First-principles data

At the DFT-LDA level, GdB6 (space group Pm-3m) shows a density of states within about 0.2 eV of the Fermi level of 0.394 states/eV per atom, a spin polarisation near the Fermi level of -77.50 % and a largest spin moment on one atom of 6.689 μB. Measurements on it find an ordered moment of 6.9 μB (for Gd, neutron diffraction).
At the MACE-MPA-0 (machine-learned potential) level, ZnTiHf (space group P4/nmm) shows a shear modulus (Hill average) of 47.89 GPa, a Young's modulus (Hill average) of 124.8 GPa, an elastic constant C11 of 160.1 GPa, an elastic constant C12 of 56.08 GPa, an elastic constant C13 of 96.74 GPa and an elastic constant C33 of 137.4 GPa.
According to HSE12s, Ge7C (space group Pm) (remark: without LO-TO splitting) has a highest zone-center phonon frequency of 638 cm⁻¹.
According to r²SCAN, AlGaIn2P4 (space group Cm) (-2.4% isotropic strain within the (100) plane) has a lattice constant a of 13.53 Å, a lattice constant b of 3.922 Å, a lattice constant c of 6.790 Å, a density of 4.210 g/cm³, a mean distance to the nearest neighbour of 2.391 Å and a shortest distance from In to its first shell of neighbours of 2.479 Å.
At the r²SCAN+D3(BJ)-ATM level, AlN (space group Fm-3m) (-1.2% biaxial strain in the (001) plane) shows a calculated smallest direct gap of 6.758 eV. Experimentally, AlN (F-43m) has a smallest direct gap of 5.93 eV (film, spectroscopic ellipsometry).
At the PET-OMat-S+D3(BJ) (machine-learned potential) level, TiHf4S6Se4 (space group P3m1) (remark: without LO-TO splitting) shows a highest zone-center phonon frequency of 331 cm⁻¹.
According to r²SCAN, Nb3Sb (space group Pm-3n) (at p = 2 GPa) has a lattice constant a of 5.259 Å, a density of 9.145 g/cm³, a mean distance to the nearest neighbour of 2.707 Å, a shortest distance from Nb to its first shell of neighbours of 2.629 Å, a longest distance from Nb to its first shell of neighbours of 3.220 Å and a change in volume of -1.076 %. Measurements on Nb3Sb (β-W, Pm-3n) at ambient pressure find a = 5.263 Å and a density of 9.126 g/cm³.
At the r²SCAN level, RbYS2 (space group R-3m) shows a lowest optical phonon at the zone centre (negative if imaginary) of 77.78 cm⁻¹, a mean electronic relative permittivity of 4.409, a long-wavelength refractive index (mean over directions) of 2.100 and a birefringence (extraordinary less ordinary index) of -0.206.